DFT results

r2SCAN predicts that Hf₂GaC in R3m has an atomic volume of 16 Å³/atom.
r2SCAN gives BaCu₂Al in R-3m an atomic volume of 23 Å³/atom.
r2SCAN predicts that NaYZn₂F₈ in I422 has an atomic volume of 12 Å³/atom.
r2SCAN+U predicts that Cr(Se₂O₅)(HSeO₃) in P2₁/c has an atomic volume of 14 Å³/atom.
r2SCAN predicts that Ni13Pd2 in P-1 has an atomic volume of 11 Å³/atom.
r2SCAN+rVV10 gives PdThTe₂ in P3m1 an atomic volume of 32 Å³/atom.
r2SCAN predicts that Ca₂AgGe in P4/mmm has an atomic volume of 24 Å³/atom.
r2SCAN predicts that bismuth fluoride in P6₃/mmc has an atomic volume of 13 Å³/atom. Measurements on BiF3 (Fm-3m) find a volume of 12.09 Å³/atom (295 K, diffraction).
r2SCAN gives CoIr in P4/mmm an atomic volume of 13 Å³/atom.
r2SCAN gives BaScReO₆ in P312 an atomic volume of 15 Å³/atom.
r2SCAN+rVV10 gives C16H14CdN2O6 in C2/c an atomic volume of 9 Å³/atom.
r2SCAN+rVV10 predicts that Y₆InAs₂Te₃ in C2/m has an atomic volume of 28 Å³/atom.
r2SCAN predicts that CrFeAl₄ in P4/mmm has an atomic volume of 13 Å³/atom.
r2SCAN gives Fe₂Pd₃Pt₃ in Pmmm an atomic volume of 15 Å³/atom.
r2SCAN predicts that AgHfF5 in Immm has an atomic volume of 18 Å³/atom.
r2SCAN predicts that Au₂PdGa in P4/mmm has an atomic volume of 16 Å³/atom.